Calculated properties

We ran PBE on trigonal Li3MnZn2Ge2 [P-3m1] and found that its atomic volume is 16.1 Å³ per atom.
We ran r2SCAN on orthorhombic Ta5NbN6 [Pmm2] and found that its atomic volume is 10.8 Å³ per atom.
When MoSSe [P63mc] (+1.6% biaxial strain in the (0001) plane) is calculated with rev-vdW-DF2, the atomic volume is 19.9 Å³ per atom.
When orthorhombic Pt10AuAlP2 [Pmmm] (+2.25% isotropic strain within the (001) plane) is calculated with MACE-MPA-0 (machine-learned potential), the atomic volume is 15.7 Å³ per atom.
When L12 Mg3In is calculated with AM05, the atomic volume is 22.3 Å³ per atom.
We ran PET-MAD-S 1.6 (machine-learned potential) on orthorhombic Co3NiSi8 [Cmmm] (+0.5% isotropic strain within the (001) plane) and found that its atomic volume is 12.6 Å³ per atom.
We ran r2SCAN on orthorhombic ordered CsTlBr1.5Cl1.5 [Fmm2] (uniaxially strained by +0.8% along [010]) and found that its atomic volume is 37.5 Å³ per atom.
We ran r2SCAN on Zn4GeSi3N8 [P-4] (+1.6% biaxial strain in the (110) plane) and found that its atomic volume is 10.8 Å³ per atom.
When orthorhombic KAgH2O2 [Pma2] is calculated with PBEsol, the atomic volume is 11.9 Å³ per atom.
We ran PET-MAD-S 1.6 (machine-learned potential) on orthorhombic ordered In0.5Ga0.5Se [I222] (-1% isotropic strain within the (001) plane) and found that its atomic volume is 25.8 Å³ per atom.
We ran PBE on orthorhombic NbAlCoNi [Pmmm] and found that its atomic volume is 13.3 Å³ per atom.
When rock-salt SnTe [Fm-3m] is calculated with vdW-DF-cx, the atomic volume is 31.4 Å³ per atom. Experimentally, SnTe (Fm-3m) has a volume of 31.55 Å³/atom (diffraction).